1. wolframite-type ScNbO4 [P2/c]: DD-r2SCANH theoretical band gap 5.9 eV; vs expt.: optical gap = 4.8 eV (from a fit with excitons, not a Tauc plot, at room temperature, by diffuse reflectance, on a powder)
2. KGeO6I [P312], -1.2% uniaxial strain along [1-100]: HSE06 theoretical band gap 4.8 eV
3. monoclinic Li3 S1 Sb1 Se3 [Cm, no. 8]: PBEsol theoretical band gap 1.5 eV
4. Y2S3 [P-3m1]: HSE06 theoretical band gap 2.6 eV; vs expt.: Y2S3 (monoclinic, P21/m): band gap = 2.58 eV
5. Pb3SnSeS3 [Cm]: r2SCAN+rVV10 (remark: doubtful: the cells may differ in a second way, such as a distortion that only some of them made, so their differences needn't come from the stated change) theoretical band gap 0.3 eV
6. stannite Cu₂CdGeTe₄, +0.8% axial strain in the [001] direction: HSE06 theoretical band gap 0.7 eV
7. rhombohedral gallium(III) sulfide (Ga₂S₃) [R-3c, no. 167]: CAM-B3LYP theoretical band gap 3.9 eV; vs expt.: Ga2S3 (Cc): band gap = 3.4 eV
8. rhombohedral F6 Mo1 Sr1 [R-3, no. 148]: TASK theoretical band gap 0.0 eV